We ran PET-OMAD-S (machine-learned potential) on Sn₃Sb₄ [P6₃/m] and found that its elastic constant C11 is 3.35 GPa, its elastic constant C12 is 21.74 GPa, its elastic constant C13 is 11.46 GPa, its elastic constant C33 is 34.94 GPa and its elastic constant C44 is 9.48 GPa.

When K₂HgSiSe₄ [I4̄] is calculated with PET-MAD-S 1.6 (machine-learned potential), the elastic constant C11 is 43.05 GPa, the elastic constant C12 is 30.99 GPa, the elastic constant C13 is 18.86 GPa, the elastic constant C33 is 22.68 GPa and the elastic constant C44 is 11.23 GPa.

We ran PET-OMAD-S (machine-learned potential) on In2GaNAs2 [P3m1] (remark: doubtful: the cell is unstable against strain in DFT) and found that its elastic constant C11 is 38.17 GPa, its elastic constant C12 is 94.97 GPa, its elastic constant C13 is 46.94 GPa, its elastic constant C33 is 144.5 GPa and its elastic constant C44 is 24.26 GPa.

We ran MACE-MPA-0+D3(BJ) (machine-learned potential) on PbGePAs [R3m] and found that its elastic constant C11 is 51.29 GPa, its elastic constant C12 is 24.19 GPa, its elastic constant C13 is 6.63 GPa, its elastic constant C33 is 53.69 GPa and its elastic constant C44 is -6.07 GPa.

We ran CHGNet 0.3.0 (machine-learned potential) on NiSc₂SnO₆ [P6̄m2] and found that its elastic constant C11 is 206.4 GPa, its elastic constant C12 is 209.6 GPa, its elastic constant C13 is 111.5 GPa, its elastic constant C33 is 199.4 GPa and its elastic constant C44 is 48.61 GPa.

When Co [Im3̄m] is calculated with DFT-PBEsol (remark: doubtful: the cell is unstable against strain in DFT), the elastic constant C11 is 202.9 GPa, the elastic constant C12 is 254.8 GPa and the elastic constant C44 is 153.3 GPa.

We ran DFT-r2SCAN on body-centered cubic Ni (remark: doubtful: the cell is unstable against strain in DFT) and found that its elastic constant C11 is 158.2 GPa, its elastic constant C12 is 240.2 GPa and its elastic constant C44 is 171.6 GPa.

When B2 RuTa [Pm3̄m] is calculated with BLYP (remark: doubtful: the cell is unstable against strain in DFT), the elastic constant C11 is 121.1 GPa, the elastic constant C12 is 296.0 GPa and the elastic constant C44 is 62.94 GPa.

When RuWMo₂ [Fm3̄m] is calculated with SevenNet-0 (machine-learned potential), the elastic constant C11 is 304.4 GPa, the elastic constant C12 is 271.3 GPa and the elastic constant C44 is -10.23 GPa.

When Y₃CF₅ [P6̄2m] is calculated with PET-MAD-S 1.6 (machine-learned potential), the elastic constant C11 is 70.34 GPa, the elastic constant C12 is 167.6 GPa, the elastic constant C13 is -22.53 GPa, the elastic constant C33 is 218.1 GPa and the elastic constant C44 is 1.58 GPa.

When Sc₃BN₄ [R3̄m] is calculated with DFT-PBE (remark: doubtful: the cell is unstable against strain in DFT), the elastic constant C11 is 80.91 GPa, the elastic constant C12 is 448.2 GPa, the elastic constant C13 is 105.4 GPa, the elastic constant C33 is 437.1 GPa and the elastic constant C44 is -40.73 GPa.

We ran PET-OMat-S (machine-learned potential) on HfSiC₂ [P3m1] and found that its elastic constant C11 is 288.1 GPa, its elastic constant C12 is 96.55 GPa, its elastic constant C13 is 89.07 GPa, its elastic constant C33 is 352.7 GPa and its elastic constant C44 is -30.21 GPa.

We ran DFT-PBEsol on Pt2BeGa [Fm-3m] (remark: doubtful: the cell is unstable against strain in DFT) and found that its elastic constant C11 is 154.6 GPa, its elastic constant C12 is 243.4 GPa and its elastic constant C44 is 52.00 GPa.

When rock-salt CrN [Fm-3m] is calculated with SevenNet-0 (machine-learned potential) (remark: not the ground state), the elastic constant C11 is 256.6 GPa, the elastic constant C12 is 119.2 GPa and the elastic constant C44 is -26.60 GPa. Experimentally, CrN (Fm-3m) has a C11 of 540 GPa (film, X-ray diffraction strain analysis of a polycrystalline coating).

We ran PET-MAD-S 1.6 (machine-learned potential) on CaPb₂Sb₂ [P3̄m1] and found that its elastic constant C11 is 45.91 GPa, its elastic constant C12 is 48.64 GPa, its elastic constant C13 is 25.26 GPa, its elastic constant C33 is 48.56 GPa and its elastic constant C44 is 14.84 GPa.

We ran MACE-MPA-0 (machine-learned potential) on Au2NiSn [Fm-3m] and found that its elastic constant C11 is 100.4 GPa, its elastic constant C12 is 124.5 GPa and its elastic constant C44 is 27.93 GPa.

We ran PET-OMAD-S (machine-learned potential) on AuAgZn₆ [R3̄m] and found that its elastic constant C11 is 143.8 GPa, its elastic constant C12 is 93.11 GPa, its elastic constant C13 is 74.80 GPa, its elastic constant C33 is 162.8 GPa and its elastic constant C44 is 6.20 GPa.

When Au [Fm-3m] is calculated with DFT-PBEsol (remark: doubtful), the elastic constant C11 is 194.5 GPa, the Poisson's ratio (Hill average) is 0.434 and the longitudinal speed of sound in a polycrystal is 3.294 km/s. Experimentally, it has a C11 of 186 GPa (fcc, single crystal, 298 K), a Poisson's ratio of 0.422 (polycrystal, 291 K, worked) and a longitudinal speed of sound of 3240 m/s (293 K, hard drawn).

We ran MEAM (force field) on PdNi₃ [Fm3̄m] (remark: doubtful: the cell is unstable against strain in DFT) and found that its elastic constant C11 is 72.68 GPa, its elastic constant C12 is 231.2 GPa and its elastic constant C44 is 128.0 GPa.

When CoTi₂Al [R3m] is calculated with PET-OMat-S (machine-learned potential), the elastic constant C11 is 168.2 GPa, the elastic constant C12 is 71.77 GPa, the elastic constant C13 is 74.01 GPa, the elastic constant C33 is 215.7 GPa and the elastic constant C44 is 38.12 GPa.

When CuZnH3 [Pm-3m] is calculated with DFT-PBE (remark: doubtful: the cell is unstable against strain in DFT), the elastic constant C11 is 69.99 GPa, the elastic constant C12 is 84.04 GPa and the elastic constant C44 is -39.87 GPa.

When PbS [P6₃mc] is calculated with AM05, the elastic constant C11 is 56.22 GPa, the elastic constant C12 is 57.37 GPa, the elastic constant C13 is 14.38 GPa, the elastic constant C33 is 107.2 GPa and the elastic constant C44 is 14.05 GPa.

We ran PET-MAD-S 1.6 (machine-learned potential) on Ag [Im3̄m] and found that its elastic constant C11 is 75.47 GPa, its elastic constant C12 is 83.85 GPa and its elastic constant C44 is 55.19 GPa.

When face-centered cubic W is calculated with DFT-PBE (remark: doubtful: the cell is unstable against strain in DFT), the elastic constant C11 is 60.57 GPa, the elastic constant C12 is 396.7 GPa and the elastic constant C44 is -145.5 GPa.

When HfZrWC [P6̄m2] is calculated with MACE-MPA-0 (machine-learned potential), the elastic constant C11 is 92.28 GPa, the elastic constant C12 is 288.2 GPa, the elastic constant C13 is 90.50 GPa, the elastic constant C33 is 226.9 GPa and the elastic constant C44 is -137.9 GPa.

We ran PET-OMat-S (machine-learned potential) on CuBS2 [R3m] and found that its elastic constant C11 is 82.81 GPa, its elastic constant C12 is 101.9 GPa, its elastic constant C13 is 69.85 GPa, its elastic constant C33 is 231.7 GPa and its elastic constant C44 is 36.36 GPa.

When CdSiCSe [P3m1] is calculated with MACE-MPA-0 (machine-learned potential), the elastic constant C11 is 46.23 GPa, the elastic constant C12 is 49.45 GPa, the elastic constant C13 is 42.80 GPa, the elastic constant C33 is 134.4 GPa and the elastic constant C44 is 4.63 GPa.

We ran DFT-PBEsol on ordered NaTa₀.₅Nb₀.₅O₃ [R3̄] (remark: doubtful: the cell is unstable against strain in DFT) and found that its elastic constant C11 is 252.5 GPa, its elastic constant C12 is 78.69 GPa, its elastic constant C13 is 84.03 GPa, its elastic constant C33 is 253.9 GPa and its elastic constant C44 is -13.24 GPa.

We ran MACE-MPA-0 (machine-learned potential) on RuTiAl₂ [Fm3̄m] (remark: doubtful: the cell is unstable against strain in DFT) and found that its elastic constant C11 is 113.6 GPa, its elastic constant C12 is 174.0 GPa and its elastic constant C44 is 86.38 GPa.

When δ-TiH2 [Fm-3m] is calculated with DFT-PBE (remark: doubtful: the cell is unstable against strain in DFT), the elastic constant C11 is 119.9 GPa, the elastic constant C12 is 151.2 GPa and the elastic constant C44 is -15.77 GPa.

When Sr₂HfFeO₆ [Fm3̄m] is calculated with SevenNet-l3i5 (machine-learned potential), the elastic constant C11 is 100.5 GPa, the elastic constant C12 is 117.6 GPa and the elastic constant C44 is 69.20 GPa.

We ran MACE-MPA-0 (machine-learned potential) on CrTaN2 [R-3m] and found that its elastic constant C11 is 388.6 GPa, its elastic constant C12 is 237.8 GPa, its elastic constant C13 is 247.8 GPa, its elastic constant C33 is 315.7 GPa and its elastic constant C44 is 105.2 GPa.